crystal & symmetry & case & method & remark & result & expt. \\
\hline
2H-SiC & P63mc & +3% biaxial strain in the (10-10) plane & Tersoff (force field) & - & strain energy per atom 29.91 meV/atom; mean in-plane stress (negative in compression) 14.69 GPa & - \\
CsCl-type RuSi & - & - & DFT (PBEsol) & - & electron-phonon coupling constant λ 0.152; mean free path of electrons at 300 K 42.52 nm & - \\
Pb & Fm-3m & - & r2SCAN meta-GGA & - & atomic volume 31 Å³ per atom & volume 30.33 Å³/atom (diffraction) \\
Ti$_2$HfN$_3$ & I4/mmm & - & DFT (PBEsol) & - & calculated E$_{gap}$ 0.0 eV & - \\
Ta2NbN3 & P-6 & - & rVV10 & - & formation energy per atom -1.2 eV per atom & - \\
ordered InP$_{0.5}$As$_{0.5}$ & I$\bar{4}$2d & - & HSE06 hybrid DFT & - & calculated E$_{gap}$ 0.9 eV & - \\
alpha-Mg & - & +1% equibiaxial strain in (0001) & PBE+D3 & - & bulk resistivity × MFP, c direction 9.179 10⁻¹⁶ Ω m²; strain energy per atom 1.221 meV/atom; mean in-plane stress (negative in compression) 0.832 GPa & - \\
VTaC$_2$ & P$\bar{6}$m2 & - & PET-OMat-S (machine-learned potential) & - & formation energy per atom -0.4 eV per atom & - \\
NiAsS & P2$_1$3 & - & DFT (PBEsol) & - & formation energy per atom -0.4 eV per atom & - \\
NiSi$_3$P$_4$ & I$\bar{4}$2m & -3% equibiaxial strain in (001) & DFT (PBEsol) & - & wavenumber of the lowest-lying optical phonon at the Brillouin zone centre (negative if imaginary) 125.5 cm^-1; Tr(κ$_L$)/3 at 300 K 32.20 W/mK; basal-plane (⊥ c) lattice thermal conductivity at T = 300 K 31.98 W/mK; lattice thermal conductivity κ$_L$ along c at 300 K 32.63 W/mK; average κ$_L$ at 300 K (isotopically pure) 33.14 W/mK & unstrained NiSi3P4 (I-42m): thermal conductivity 10 W/(m K) (polycrystal, 300 K, PPMS thermal transport option) \\
Li3Ga2 & R-3m & +3.6% shear strain between [0001] and [11-20] & DFT (PBEsol) & - & density of states N(E) averaged over approximately E$_F$ ± 0.2 eV 0.183 states/eV per atom; direction-averaged Drude plasma frequency 5.655 eV; direction-averaged ρλ 15.21 10⁻¹⁶ Ω m²; strain energy per atom 1.666 meV/atom; τ 1.039 GPa & - \\
TlBiS2 & R-3m & - & PET-OMAD-S (machine-learned potential) & - & bulk modulus B 43 GPa & bulk modulus 37.6 GPa \\
AlCu & P63/mmc & - & DFT (PBEsol) & - & atomic volume 13 Å³ per atom & AlCu (C2/m): volume 14.03 Å³/atom (diffraction) \\
L12 LuPt3 & Pm-3m & - & PET-OMat-S (machine-learned potential) & - & atomic volume 17 Å³ per atom & volume 16.33 Å³/atom (diffraction) \\
ordered Ge$_{0.5}$Si$_{0.5}$O$_2$ & Cmmm & - & DFT (PBE) & - & formation energy per atom -2.1 eV per atom & - \\
PbCdSe2 & R-3m & - & DFT-LDA & without LO-TO splitting & highest phonon wavenumber at q = 0 (without LO–TO splitting) 157 cm^-1 & - \\
Cu3Au-type Pt$_3$Sc & - & - & DFT (PBE) & - & atomic volume 16 Å³ per atom & volume 15.50 Å³/atom (diffraction) \\
Mg$_2$CaC$_3$N$_6$ & C2/m & - & DFT (PBEsol) & - & harmonic average of the effective mass of holes over crystal directions 1.060 mₑ; arithmetic mean of the Voigt and Reuss shear moduli 26.70 GPa; Young's modulus E in the Hill approximation 73.08 GPa; largest normal-mode wavenumber at the simulation cell's Brillouin-zone center 2120 cm^-1; mixing enthalpy with respect to R$\bar{3}$m CaCN$_2$ and R$\bar{3}$m MgCN$_2$ 12.46 meV/atom; isotropic Poisson ratio (VRH) 0.369 & - \\
3C-GaP & - & - & DFT (PBEsol) & - & harmonic average of the effective mass of holes over crystal directions 0.205 mₑ & hole mass 0.6 m_e (weighted average) \\
magnesite (MgCO$_3$) & R$\bar{3}$c & - & DFT (PBE) & - & electron band mass 1.19 mₑ & - \\
RbN3 & P4/mmm & at 8 GPa & DFT-LDA & - & calculated smallest direct gap 3.594 eV & - \\
PdK$_2$Br$_4$ & P4/mmm & - & r2SCAN meta-GGA & - & unit-cell edge length a 7.445 angstrom; cell parameter along the c axis 4.294 angstrom; density 3.518 g/cm3; nearest-neighbor distance averaged over all atoms 2.729 angstrom; shortest Br–neighbor distance in the first coordination shell 2.460 angstrom; maximum distance from Br to its first-shell neighbors 2.460 angstrom & a = 7.403, c = 4.293 Å, density 3.559 g/cm³ \\
AlB3N4 & P-43m & - & PBE0@PBE & - & calculated smallest direct gap 5.633 eV & - \\
AlTa & P4/mmm & - & DFT (PBEsol) & - & density of states N(E) averaged over approximately E$_F$ ± 0.2 eV 0.344 states/eV per atom; mean magnitude of the group velocity on the Fermi surface 5.453 10⁵ m/s; elastic modulus C$_{11}$ 367.6 GPa; elastic modulus C$_{12}$ 36.98 GPa; elastic modulus C$_{13}$ 115.8 GPa; elastic modulus C$_{33}$ 236.6 GPa & - \\